Volume: theory against experiment

### NaCl-type LaN
| source | value | notes |
|---|---|---|
| HSE | 18.47 Å³/atom | calculated |
| PBE0 | 18.51 Å³/atom | calculated |
| GGA-PBE | 18.68 Å³/atom | calculated |
| GGA-PBEsol | 18.1 Å³/atom | calculated |
| r²SCAN | 18.66 Å³/atom | calculated |
| expt. | 18.30 Å³/atom | diffraction |
| expt. | 18.62 Å³/atom | diffraction |
| expt. | 18.50 Å³/atom | diffraction |

### ThZn4 (I4/mmm)
| source | value | notes |
|---|---|---|
| r²SCAN | 18.48 Å³/atom | calculated |
| GGA-PBE | 18.92 Å³/atom | calculated |
| GGA-PBEsol | 18.02 Å³/atom | calculated |
| PET-OMat-S (machine-learned potential) | 18.96 Å³/atom | calculated |
| r2SCAN+rVV10 | 18.24 Å³/atom | calculated |
| expt. | 18.87 Å³/atom | diffraction |
| expt. | 18.91 Å³/atom | diffraction |

### C14H8CuN6O2 (P-1)
| source | value | notes |
|---|---|---|
| r2SCAN+rVV10 | 10.06 Å³/atom | calculated |
| expt. | 10.46 Å³/atom | 100 K, diffraction |

### C3H5N7O5 (P21)
| source | value | notes |
|---|---|---|
| r2SCAN+rVV10 | 9.43 Å³/atom | calculated |
| expt. | 9.74 Å³/atom | 90 K, diffraction |

### BaFe2(P2O7)F2 (Pmmn)
| source | value | notes |
|---|---|---|
| r2SCAN+U | 13.39 Å³/atom | calculated |
| expt. | 13.35 Å³/atom | diffraction |

### orthorhombic CeVO3
| source | value | notes |
|---|---|---|
| r²SCAN | 11.88 Å³/atom | calculated |
| GGA-PBE | 11.99 Å³/atom | calculated |
| r2SCAN+U | 12.02 Å³/atom | calculated |
| expt. | 11.87 Å³/atom | diffraction |

### scheelite LiYF4
| source | value | notes |
|---|---|---|
| PET-MAD-S 1.6+D3(BJ) (machine-learned potential) | 11.78 Å³/atom | calculated |
| r²SCAN | 11.89 Å³/atom | calculated |
| LDA | 11.26 Å³/atom | calculated |
| PBE0 | 11.98 Å³/atom | calculated |
| HSE | 11.99 Å³/atom | calculated |
| expt. | 11.93 Å³/atom | diffraction |

### NaCu2NbS4 (Ama2)
| source | value | notes |
|---|---|---|
| r2SCANh | 24.02 Å³/atom | calculated |
| GGA-PBE | 24.92 Å³/atom | calculated |
| r2SCAN+rVV10 | 22.52 Å³/atom | calculated |
| r²SCAN | 23.92 Å³/atom | calculated |
| expt. | 23.40 Å³/atom | 150 K, diffraction |

### Sr3P6O6N8 (P-3)
| source | value | notes |
|---|---|---|
| r²SCAN | 12.14 Å³/atom | calculated |
| expt. | 12.08 Å³/atom | 293 K, diffraction |

### monoclinic SrNb2O6
| source | value | notes |
|---|---|---|
| HSE | 13.22 Å³/atom | calculated |
| r2SCANh | 13.18 Å³/atom | calculated |
| r²SCAN | 13.26 Å³/atom | calculated |
| expt. | 13.18 Å³/atom | diffraction |

### CaAuGa (Pnma)
| source | value | notes |
|---|---|---|
| r2SCAN+rVV10 | 20.88 Å³/atom | calculated |
| SevenNet-l3i5 (machine-learned potential) | 21.89 Å³/atom | calculated |
| r²SCAN | 21.2 Å³/atom | calculated |
| GGA-PBE | 21.83 Å³/atom | calculated |
| GGA-PBEsol | 20.71 Å³/atom | calculated |
| expt. | 21.31 Å³/atom | diffraction |

### C4H4Br2HgN2 (C2/c)
| source | value | notes |
|---|---|---|
| HSE06+D3(BJ) | 14.11 Å³/atom | calculated |
| LDA | 13.23 Å³/atom | calculated |
| r2SCAN+D3(BJ) | 14.19 Å³/atom | calculated |
| rVV10 | 14.42 Å³/atom | calculated |
| expt. | 14.99 Å³/atom | 293 K, diffraction |